Computed values

In6CdSr3O12Te in #160 by r²SCAN → density 4.484 g/cm³, mean distance to the nearest neighbour 2.126 Å, lattice constant a 14.39 Å, lattice constant c 8.572 Å, mean distance from Sr to its 3 nearest neighbours 2.386 Å, mean distance from Cd to its 3 nearest neighbours 2.242 Å
CoIr3Sb4Te4 in R3 by HSE06 → density 10.51 g/cm³, mean distance to the nearest neighbour 2.608 Å, lattice constant a 8.997 Å, lattice constant c 11.04 Å, mean distance from Ir to its 6 nearest neighbours 2.651 Å, mean distance from Co to its 6 nearest neighbours 2.592 Å
YKSe2 in #12 by r²SCAN → density 4.026 g/cm³, mean distance to the nearest neighbour 3.003 Å, mean distance from Se to its 3 nearest neighbours 2.889 Å
BeSiBi2 in I-42d by r²SCAN → density 6.934 g/cm³, mean distance to the nearest neighbour 2.566 Å, lattice constant a 6.009 Å, lattice constant c 12.07 Å, mean distance from Bi to its 4 nearest neighbours 2.609 Å
AlZnAuSc in #216 by r²SCAN → density 8.242 g/cm³, mean distance to the nearest neighbour 2.797 Å, lattice constant a 6.459 Å, mean distance from the Au site to its 8 nearest neighbours 2.797 Å
Sr3Ba3Te2Se4 in #5 by r²SCAN → density 4.753 g/cm³, mean distance to the nearest neighbour 3.206 Å, lattice constant a 8.138 Å, lattice constant b 14.03 Å, lattice constant c 8.135 Å, β of the conventional cell 110.4 °
magnesium gallium selenide (MgGa2Se4) in #82 by r²SCAN → density 4.444 g/cm³, mean distance to the nearest neighbour 2.443 Å, lattice constant a 5.760 Å, lattice constant c 10.80 Å, mean distance from the Ga site to its 4 nearest neighbours 2.420 Å; vs expt.: a = 5.7, c = 10.726 Å (defect chalcopyrite-like, tetragonal, single crystal, 300 K, single-crystal XRD)
3R-molybdenum ditelluride by r2SCAN+rVV10 → density 7.527 g/cm³, mean distance to the nearest neighbour 2.721 Å, lattice constant a 3.546 Å, lattice constant c 21.34 Å, mean distance from the Te site to its 3 nearest neighbours 2.721 Å; vs expt.: MoTe2 (hexagonal, P63/mmc): density 7.7 g/cm³ (298 K)
PtTiSi in #216, under biaxial strain of +2% in the (110) plane by r²SCAN → density 8.697 g/cm³, mean distance to the nearest neighbour 2.544 Å, shortest distance from Ti to its first shell of neighbours 2.549 Å, longest distance from Ti to its first shell of neighbours 2.576 Å, strain normal to the (110) plane -1.639 %
ZrCu4ZnAl2 in P4/mmm by r²SCAN → density 6.884 g/cm³, mean distance to the nearest neighbour 2.593 Å, lattice constant a 4.118 Å, lattice constant c 6.612 Å, mean distance from the Zr site to its 12 nearest neighbours 2.800 Å
LiCuAl2Te4 in I-4 by r²SCAN → density 4.616 g/cm³, mean distance to the nearest neighbour 2.627 Å, lattice constant a 6.162 Å, lattice constant c 12.03 Å, mean distance from the Te site to its 4 nearest neighbours 2.648 Å
Sc2Se3 in Immm by r²SCAN → density 4.428 g/cm³, mean distance to the nearest neighbour 2.688 Å, lattice constant a 3.827 Å, lattice constant b 5.389 Å, lattice constant c 11.88 Å, shortest distance from Sc to another atom 2.683 Å; vs expt.: Sc2Se3 (Sc2S3 type, orthorhombic, Fddd): density 4.55 g/cm³ (298 K)
Zr2TiS3H3Cl3 in Cm by r2SCAN+D3(BJ) → density 3.732 g/cm³, mean distance to the nearest neighbour 2.225 Å, lattice constant a 5.925 Å, lattice constant b 10.26 Å, lattice constant c 6.677 Å, β of the conventional cell 107.2 °
Sn2AgZnSr in #119 by r²SCAN → density 6.589 g/cm³, mean distance to the nearest neighbour 2.925 Å, lattice constant a 4.618 Å, lattice constant c 11.78 Å, mean distance from the Zn site to its 4 nearest neighbours 2.766 Å
Rh2HfSc in #225 by r²SCAN → density 10.54 g/cm³, mean distance to the nearest neighbour 2.800 Å, lattice constant a 6.467 Å, mean distance from the Hf site to its 8 nearest neighbours 2.800 Å
GaPdLaN in #129 by r²SCAN → density 7.771 g/cm³, mean distance to the nearest neighbour 2.186 Å, lattice constant a 3.931 Å, lattice constant c 9.100 Å, mean distance from the Pd site to its 8 nearest neighbours 2.635 Å
Ga2BAlN3P in #6 by r²SCAN → density 4.537 g/cm³, mean distance to the nearest neighbour 1.807 Å, lattice constant a 5.195 Å, lattice constant b 3.187 Å, lattice constant c 5.533 Å, β of the conventional cell 91.11 °
Zn3CdSe3Te in #156 by r²SCAN → density 5.440 g/cm³, mean distance to the nearest neighbour 2.506 Å, lattice constant a 4.158 Å, lattice constant c 13.72 Å, mean distance from the Cd site to its 4 nearest neighbours 2.623 Å
Mg2NH in #166 by r²SCAN → density 2.054 g/cm³, mean distance to the nearest neighbour 1.886 Å, lattice constant a 3.255 Å, lattice constant c 16.82 Å, mean distance from the N site to its 6 nearest neighbours 2.127 Å
MnAgSe2 in #122 by r²SCAN (remark: not the ground state) → density 5.317 g/cm³, mean distance to the nearest neighbour 2.502 Å, lattice constant a 5.754 Å, lattice constant c 12.10 Å, mean distance from the Mn site to its 4 nearest neighbours 2.467 Å
SnGa2Mg4Ba in #123 by r²SCAN → density 3.974 g/cm³, mean distance to the nearest neighbour 2.870 Å, lattice constant a 4.736 Å, lattice constant c 9.179 Å, mean distance from the Sn site to its 8 nearest neighbours 2.931 Å
Sb4S2TeSe3 in Pm by r2SCAN+D3(BJ) → density 5.537 g/cm³, mean distance to the nearest neighbour 2.695 Å, lattice constant a 7.102 Å, lattice constant b 4.020 Å, lattice constant c 9.897 Å, β of the conventional cell 103.6 °
InPd2Au2 in #12 by r²SCAN → density 14.19 g/cm³, mean distance to the nearest neighbour 2.790 Å, lattice constant a 8.843 Å, lattice constant b 4.097 Å, lattice constant c 6.285 Å, β of the conventional cell 132.1 °
RuZnAs in #129 by r²SCAN → density 8.437 g/cm³, mean distance to the nearest neighbour 2.472 Å, lattice constant a 4.145 Å, lattice constant c 5.530 Å, mean distance from the Zn site to its 10 nearest neighbours 2.797 Å
Cu3PtTa2 in #166 by r²SCAN → density 14.63 g/cm³, mean distance to the nearest neighbour 2.589 Å, lattice constant a 4.880 Å, lattice constant c 12.34 Å, mean distance from the Cu site to its 6 nearest neighbours 2.458 Å
HfNb4Mo in Amm2 by r²SCAN → density 9.823 g/cm³, mean distance to the nearest neighbour 2.792 Å, lattice constant a 3.298 Å, lattice constant b 4.716 Å, lattice constant c 14.04 Å, mean distance from Hf to its 12 nearest neighbours 3.044 Å
NiMoNb2 in #123 by r²SCAN → density 9.098 g/cm³, mean distance to the nearest neighbour 2.717 Å, lattice constant a 3.220 Å, lattice constant c 5.993 Å, mean distance from the Ni site to its 14 nearest neighbours 2.896 Å
Bi2CuF8 in #12 by HSE06 → density 6.604 g/cm³, mean distance to the nearest neighbour 2.085 Å, lattice constant a 9.772 Å, lattice constant b 7.331 Å, lattice constant c 4.702 Å, β of the conventional cell 108.9 °
SnZrBa2N4 in #82 by r²SCAN → density 5.851 g/cm³, mean distance to the nearest neighbour 2.247 Å, lattice constant a 6.040 Å, lattice constant c 8.410 Å, mean distance from the Sn site to its 4 nearest neighbours 2.078 Å
CuHSe in #2 by r2SCAN+D3(BJ) → density 4.600 g/cm³, mean distance to the nearest neighbour 1.836 Å, lattice constant a 3.761 Å, lattice constant b 3.761 Å, lattice constant c 8.448 Å, mean distance from the Cu site to its 4 nearest neighbours 2.393 Å
InNaRb2I4 in #10 by r²SCAN → density 3.813 g/cm³, mean distance to the nearest neighbour 3.451 Å, lattice constant a 8.665 Å, lattice constant b 4.985 Å, lattice constant c 8.712 Å, β of the conventional cell 109.2 °
Ba2Cu3Al in Cm by GGA-PBEsol → density 5.638 g/cm³, mean distance to the nearest neighbour 2.651 Å, lattice constant a 11.22 Å, lattice constant b 4.284 Å, lattice constant c 7.856 Å, β of the conventional cell 129.8 °